Calculated properties

At the r2SCAN+rVV10 level, As2 Cs2 O6 Sn1 (P-3m1) shows an average volume per atom of 17.8 Å³/atom.
According to HSE06, chalcopyrite MgSiP2 has a calculated energy gap of 2.00 eV. In experiments on it, the band gap is 2.03 eV (chalcopyrite).
At the r2SCAN+U level, CsScCl3 (P63/mmc) shows a magnetic moment of 0.00 Bohr magnetons per atom.
At the an optimally tuned hybrid level, Mg2SiO4 (Fd-3m) shows a calculated energy gap of 8.80 eV. Experimentally, Mg2SiO4 (forsterite, Pnma) has a band gap of 8.7 eV (300 K, normal-incidence specular reflectance).
According to PBE, intermetallic UMgSn (P4/nmm) has an average volume per atom of 25.5 Å³/atom.
According to r²SCAN, the protactinium osmium boride PaOsB4 (Cmmm) has a relative surplus of electronic states immediately below the Fermi energy over those immediately above of -4 % and a lesser of the two DOS values on either side of the Fermi level of 0.34 per eV per atom.
At the r2SCAN+U level, the lithium nickel rhenium oxide Li3Ni3ReO8 (R-3m) shows an E_form of -1.69 eV atom⁻¹.
At the PBEsol level, the cesium chromium thorium oxide Cs2Cr3ThO12 (R3) shows an average volume per atom of 17.0 Å³/atom.
At the r²SCAN level, K2MgSnO4 (I-4) shows a mass density of 3.52 g/cm³, an energy relative to the most stable decomposition products of 48 meV/atom and a cohesive energy (E_coh) of 4.29 eV atom⁻¹.
According to PBE, the tantalum boride Ta5B12 (P6/mmm) has an E_form of -0.66 eV atom⁻¹.
At the HSEsol level, Cu2 Mg2 S1 Se2 (P-3m1) (spin polarization neglected) shows an E_form of -0.95 eV atom⁻¹.
At the r²SCAN level, the lithium chromium oxide LiCr2O4 (Imma) shows a magnetic moment of 0.71 Bohr magnetons per atom.
According to r2SCAN+rVV10, the potassium molybdenum telluride KMo3Te3 (P63/m) has a magnetic moment of 0.00 Bohr magnetons per atom.
According to r²SCAN, the calcium gold arsenide Ca2AuAs (Fm-3m) has a mass density of 6.20 g/cm³ and a cohesive energy (E_coh) of 3.71 eV atom⁻¹.
At the r²SCAN level, CsCO2N4 (P-1) shows an average volume per atom of 15.3 Å³/atom. When it is measured, the volume is 15.01 Å³/atom (153 K, diffraction).
At the r²SCAN level, B2 Bi1 F3 O3 (P1) shows an average volume per atom of 12.3 Å³/atom.
At the r2SCAN+rVV10 level, GaAsO3 (P6322) shows an E_form of -1.70 eV atom⁻¹.
At the r²SCAN level, intermetallic Ca2Ag3Pb (P6/mmm) shows a calculated energy gap of 0.00 eV.
According to DD-r2SCANH with spin-orbit coupling, the cesium thorium fluoride Cs2ThF6 (Fm-3m) has an Eg^dir − Eg (DD-r2SCANH) of 0.13 eV.
At the r²SCAN level, intermetallic Ca3Cu7Al2 (R-3m) shows a calculated energy gap of 0.00 eV.
According to r²SCAN, the barium magnesium tantalum nitride BaMgTaN3 (Imm2) has a rigidity modulus of 51 GPa and a Young modulus of 135 GPa.
At the r²SCAN level, the europium platinum silicide EuPtSi2 (Cmcm) shows an E_form of -0.94 eV atom⁻¹.
According to r²SCAN, the lanthanum palladium bismuth antimonide La3Pd3Bi2Sb (Cmc21) (spin polarization neglected) has an average volume per atom of 26.2 Å³/atom.
According to PBE, the calcium chromium fluoride Ca2CrF6 (Cmmm) has an E_form of -3.34 eV atom⁻¹.
At the r²SCAN level, GdHfOs2 (Fm-3m) shows a magnetic moment of 1.78 Bohr magnetons per atom.
According to r²SCAN, the thorium uranium fluoride ThUF9 (P422) has an average volume per atom of 12.6 Å³/atom.
According to HSE06 with spin-orbit coupling, the lithium bismuth telluride LiBiTe2 (I41/amd) has a SOC-induced band gap narrowing (HSE06) of 0.62 eV.
According to r2SCAN+rVV10, Br1 H2 O2 Sc1 (P21/c) has a calculated energy gap of 4.73 eV.
According to PBEsol, Br2 Eu2 P1 (P-3m1) has a f-electron excitation energy to the unoccupied bands in the Hubbard-I approximation of 1.4 eV.
According to HSE06, Ca3 Ge1 N3 (R-3) has a calculated energy gap of 1.25 eV.
According to the Hubbard-I limit (on PBEsol, with multiplets scaled to measurement), Br1 Eu1 H2 O2 (P21/m) has a charge transfer energy ΔCT from the occupied bands to the 4f shell of 2.95 eV and a valency of the lanthanide ion within Hubbard-I of 3.
According to r2SCAN+U, the cesium cobalt oxide Cs2Co3O6 (P1) has an average volume per atom of 17.9 Å³/atom.